Computed values

ScZr2 (space group P6_3/mmc, hexagonal) | DFT-r2SCAN | average volume per atom 23.7 A^3/atom
HfZrC2 (space group R-3m) | DFT-r2SCAN | average volume per atom 12.8 A^3/atom
BeAlPTe (space group R3m, rhombohedral) | DFT-HSE06 | average volume per atom 21.4 A^3/atom
Li2CaO2 (space group P-3m1, trigonal) | DFT-r2SCAN | average volume per atom 10.4 A^3/atom
Ac2OTe4 (space group Amm2, orthorhombic) | vdW-DF3-opt2 | average volume per atom 30.6 A^3/atom
β-Al2TiO5 | DFT-r2SCAN | average volume per atom 10.2 A^3/atom
Ag3Sn2Si3P6 (space group I-43m, cubic) | HSEsol | average volume per atom 19.5 A^3/atom; vs measured: volume 19.60 Å³/atom (diffraction)
In3Se4 (space group C2/m, monoclinic) | DFT-r2SCAN | average volume per atom 28.1 A^3/atom
MnTiTe2 (space group P-6m2, hexagonal) | DFT-r2SCAN | average volume per atom 23.6 A^3/atom
ZrZnPN (space group P3m1, trigonal) | r²SCANh | average volume per atom 15.6 A^3/atom
CuCo4InSe8 (space group F-43m, cubic) | DFT-r2SCAN | average volume per atom 19.0 A^3/atom
CeHf3Zr4O16 (space group I-4m2, tetragonal) | DFT-r2SCAN | average volume per atom 11.5 A^3/atom
Ca8Mg2NiPt (space group P-4m2, tetragonal) | DFT-r2SCAN | average volume per atom 30.9 A^3/atom
Fe3Co2Ir3 (space group P4/mmm) | DFT-r2SCAN | average volume per atom 12.6 A^3/atom
Zr4BeSiB6 (space group Pmm2, orthorhombic) | DFT-r2SCAN | average volume per atom 11.3 A^3/atom
Ga3AlSb4 (space group I-42m) | r²SCAN+rVV10 | average volume per atom 28.6 A^3/atom